{"formula": "trititanium aluminide(100) surface", "sg": "I4/mmm, #139", "case": "d_slab = 5.9 Å", "xc": "r2SCAN", "calculated E_gap [eV]": 0.00, "lab value": "bulk Ti3Al (P63/mmc): band gap = 0 eV (metallic, no gap)"}
{"formula": "Sr3NiAg", "sg": "C2/m", "xc": "HSE06", "calculated E_gap [eV]": 0.00}
{"formula": "BaSr2Au3Zn6Ga3", "sg": "Fmm2, #42", "xc": "HSE06", "calculated E_gap [eV]": 0.00}
{"formula": "La4Al3GaO12", "sg": "P-1, #2", "xc": "HSE06", "calculated E_gap [eV]": 5.54}
{"formula": "TiCuGeSi(100) surface", "sg": "P4/nmm, #129", "case": "d_slab = 10.8 Å", "xc": "HSE06", "calculated E_gap [eV]": 0.00}
{"formula": "cadmium sulphide(11-20) surface", "sg": "R3m, #160", "case": "d_slab = 6.2 Å", "xc": "N12-SX", "calculated E_gap [eV]": 2.99, "lab value": "bulk CdS (P63mc): band gap = 2.58 eV (at 1.3 K)"}
{"formula": "GaAl5", "sg": "P-6m2", "case": "(11-20) surface, 5.7 Å film", "xc": "HISS+SOC", "calculated E_gap [eV]": 0.00}
{"formula": "Sr2In3Bi2(100) surface", "sg": "C2/m, #12", "case": "d_slab = 11.2 Å", "xc": "HSE12+SOC", "calculated E_gap [eV]": 0.00}
{"formula": "Sc2O", "sg": "I4_1/amd, #141", "xc": "HSE06", "calculated E_gap [eV]": 0.00}
{"formula": "KAl2NbO6", "sg": "C2/c", "case": "(001) surface, 5.7 Å film", "xc": "HSE06", "calculated E_gap [eV]": 5.47}
{"formula": "Ag2HgGeSe4", "sg": "I-42m", "case": "(100) surface, 5.9 Å film", "xc": "HISS+SOC", "calculated E_gap [eV]": 2.25}
{"formula": "Ca4Au2Ge(10-11) surface", "sg": "R-3m, #166", "case": "d_slab = 8.6 Å", "xc": "PBEsol", "calculated E_gap [eV]": 0.00}
{"formula": "AuBi2F12", "sg": "P-1", "xc": "HSE06+D3(BJ)", "calculated E_gap [eV]": 0.00}
{"formula": "BaMg2Ga6(100) surface", "sg": "Immm, #71", "case": "d_slab = 8.6 Å", "xc": "HSE06", "calculated E_gap [eV]": 0.00}
{"formula": "Nb3W", "sg": "R-3m, #166", "xc": "HISS", "calculated E_gap [eV]": 0.00}
{"formula": "gadolinium chromate(V) zircon(110) surface", "case": "d_slab = 5.1 Å", "xc": "PBEsol", "calculated E_gap [eV]": 0.00}